Simulation summary

| crystal | symmetry | system | functional | remark | result | lab value |
|---|---|---|---|---|---|---|
| TiNbSi4 (110) | F222 | 6.2 Å film | PET-OMAD-S (machine-learned potential) | - | surface energy 2.53 J/m² | - |
| Pb2HfTiO6 | P4mm | V_O (q = 0) (next to 1 Hf), 30-atom cell | PBE | - | largest shift of a host atom 0.552 Å | - |
| ordered Hf0.5Ti0.5N (110) | P4/mmm | 8.7 Å film | PBE | doubtful: it includes the strain energy of another functional's geometry | surface energy 1.41 J/m² | - |
| α-cristobalite silica (001) | - | 10.6 Å film | HSE06@PBE | - | calculated band gap 5.65 eV | SiO2 (P3221): optical gap 8.5 eV (the onset of absorption, not the exciton's peak, at 80 K, by optical absorption, on a single crystal) |